Si$_5$Sn in R32, no. 155
functional: PET-MAD-S 1.6 (machine-learned potential)
lowest zone-centre optic mode frequency (negative when imaginary): 76.94 cm⁻¹

ZrTaGe2 in R-3m, rhombohedral
functional: DFT-PBEsol
bulk elastic modulus: 141 GPa

HfSiC2 in P-4m2
functional: DFT-PBEsol
bulk elastic modulus: 176 GPa

CaZn2P2 in P-3m1
functional: DFT-PBEsol
unit-cell parameter a: 3.986 Å
cell length c: 6.733 Å
crystallographic density D$_x$: 4.171 g/cm3
mean NN distance: 2.506 Å
observed: a = 4.038, c = 6.836 Å (CaAl2Si2 type, X-ray diffraction)

TiHfCN in P4/mmm, no. 123
functional: DFT-PBEsol
bulk elastic modulus: 277 GPa

rock-salt CaS in Fm-3m, at 3 GPa
functional: PBE+D3
cell volume per atom: 22 Å³/atom
observed: CaS (Fm-3m) at ambient pressure: volume = 23.03 Å³/atom (diffraction)

L12 LaPd$_3$
functional: DFT-PBEsol
formation energy from the elements: -0.8 eV/atom

3C-SiC in F-43m, -1% uniaxial strain along [001]
functional: DFT-PBEsol
crystallographic density D$_x$: 3.218 g/cm3
mean NN distance: 1.887 Å
minimum distance from C to its nearest neighbors: 1.887 Å
distance from C to its farthest first-shell neighbor: 1.887 Å
mean lateral strain ε$_{lat}$: 0.269 %
observed: unstrained SiC (3C, F-43m): density = 3.21 g/cm³

w-BAs
functional: rSCAN
reciprocal of the direction-averaged inverse hole effective mass: 0.281 m_e

GaAlN$_2$ in R-3m, no. 166, +2% (11-20) biaxial strain
functional: PBEsol on HSE06 bands + SOC
directionally averaged electron mobility at 300 K: 478.5 cm²/Vs
300 K electron mobility averaged within the strain plane: 501.7 cm²/Vs
mobility of electrons along the normal to the strained plane at T = 300 K: 432.2 cm²/Vs
hole mobility μ$_h$ at 300 K (averaged over directions): 48.18 cm²/Vs
in-plane averaged hole mobility μ$_h$ (strained plane, T = 300 K): 16.16 cm²/Vs
component of the hole mobility tensor normal to the strained plane at 300 K: 112.2 cm²/Vs
observed: Al0.5Ga0.5N (alloy, P63mc): electron mobility = 74 cm²/(V s) (film, 4.4e+18 carriers per cm³, n-type, Si-In co-doped); Al0.5Ga0.5N (alloy, wurtzite, P63mc): hole mobility = 2.7 cm²/(V s) (film, 2.2e+17 carriers per cm³, p-type, Mg-doped, on AlN/sapphire template)

lithium niobite (LiNbO$_2$), 16 GPa
functional: optB86b-vdW
electron effective mass m*: 1.51 m_e

Ba$_2$N in R-3m, no. 166
functional: MACE-MPA-0 (machine-learned potential)
formation energy from the elements: -0.4 eV/atom

cubic CdSe in F-43m, no. 216, -1% (001) biaxial strain
functional: RPBE
electron effective mass m*: 0.06 m_e
observed: CdSe (F-43m): electron mass = 0.119 m_e (film, doped, 10.5 nm, 4.2 K, cyclotron resonance)

Heusler ZrNi2In in Fm-3m
functional: SCAN
cell volume per atom: 15 Å³/atom

GeSi$_3$ in P-4m2, no. 115, -2.4% (001) biaxial strain
functional: DFT-PBEsol
bulk elastic modulus: 99 GPa

Hf$_3$ZrN$_4$ in P-6m2, no. 187
functional: DFT-r2SCAN
cell volume per atom: 12 Å³/atom

Pt in Fm-3m, no. 225, +3.6% [110]/[001] shear strain
functional: DFT-PBEsol
density of states within about 0.2 eV of the Fermi energy: 1.735 states/eV per atom
mean magnitude of the group velocity on the Fermi surface: 4.344 10⁵ m/s
orientationally averaged unscreened plasma frequency: 8.891 eV
bulk resistivity × MFP, directional mean: 3.564 10⁻¹⁶ Ω m²
energy relative to the unstrained structure: 4.574 meV/atom
shearing stress: 2.935 GPa
observed: unstrained Pt (Fm-3m): plasma energy = 5.1 eV

AgSn in P-3m1, no. 164, keeping the AgAl lattice
functional: PET-OMAD-S (machine-learned potential)
remark: without LO-TO splitting
highest-frequency Γ mode without LO–TO splitting: 264 cm⁻¹

Si$_3$NbN$_4$ in Pm-3m, no. 221
functional: DFT-r2SCAN
polycrystalline Poisson's ratio ν (Hill average): 0.335
speed of sound (longitudinal, polycrystalline): 7.861 km s⁻¹
aggregate shear-wave velocity V$_S$: 3.918 km s⁻¹
elastic Debye temperature θ$_D$: 607.0 K

rock salt ZnO in Fm-3m, no. 225
functional: WC
reciprocal of the direction-averaged inverse hole effective mass: 0.761 m_e
observed: ZnO (P63mc): hole mass = 0.59 m_e (overall value)

CuCd in P4/mmm, no. 123, keeping the PdCd lattice
functional: DFT-r2SCAN
mean NN distance: 2.833 Å
mean distance between the copper site and the 12 closest atoms: 2.902 Å

Pt$_2$Ga$_3$ in P-3m1, no. 164
functional: DFT-PBEsol
intrinsic resistivity at 300 K: 16 μΩ cm

zinc blende InP in F-43m, no. 216, -0.75% axial strain in the [001] direction
functional: DFT-PBEsol
reciprocal of the direction-averaged inverse hole effective mass: 0.109 m_e
energy relative to the unstrained structure: 0.258 meV/atom
uniaxial stress σ (positive in tension): -0.419 GPa
observed: unstrained InP (F-43m): hole mass = 0.64 m_e (weighted average)

Ga4SbP3 in P-43m
functional: PET-OMAD-S (machine-learned potential)
polycrystalline shear modulus in the Voigt-Reuss-Hill approximation: 40.68 GPa
Young's modulus (Voigt–Reuss–Hill average): 102.1 GPa
Γ-point frequency of the computational cell's topmost phonon branch: 334.4 cm⁻¹
formation energy referenced to the F-43m phases of GaSb and GaP: 50.95 meV/atom
polycrystalline Poisson's ratio ν (Hill average): 0.255
empirically estimated Vickers hardness: 6.143 GPa

Nb$_2$MoB$_6$ in R-3m, no. 166
functional: DFT-PBE
cell volume per atom: 9 Å³/atom

w-BN in P6$_3$mc, no. 186, 16 GPa
functional: GW (G₀W₀@PBE)
calculated smallest direct gap: 10.47 eV
observed: BN (hexagonal (h-BN), P63/mmc): smallest direct gap = 6.45 eV (film, doped, 300 K, photocurrent excitation spectroscopy)

InGaN2 in P3m1, -3% biaxial strain in the (0001) plane
functional: DFT (LDA)
energy relative to the unstrained structure: 23.85 meV/atom
⟨σ$_∥$⟩ (tension positive): -10.08 GPa

AuGa$_2$ in Fm-3m, no. 225
functional: WC
bulk elastic modulus: 81 GPa

fcc Ir in Fm-3m
functional: DFT-PBEsol
stiffness matrix element C44: 285.6 GPa
polycrystalline Poisson's ratio ν (Hill average): 0.243
speed of sound (longitudinal, polycrystalline): 5.619 km s⁻¹
aggregate shear-wave velocity V$_S$: 3.275 km s⁻¹
elastic Debye temperature θ$_D$: 448.0 K
observed: C44 = 270 GPa (0 K), Poisson's ratio = 0.26 (fcc, 293 K), longitudinal speed of sound = 5.38 km/s (298 K), transverse speed of sound = 3.14 km/s (cubic, 0 K), Debye temperature = 420 K (low-temperature value)

Ru$_2$RhPt in P4mm, no. 99
functional: DFT-PBEsol
formation energy from the elements: 0.0 eV/atom

IrCu in P4/mmm, no. 123
functional: DFT-PBE
bulk elastic modulus: 228 GPa

Ca3NTl in Pm-3m, cubic
functional: PET-OMAD-S (machine-learned potential)
bulk elastic modulus: 52 GPa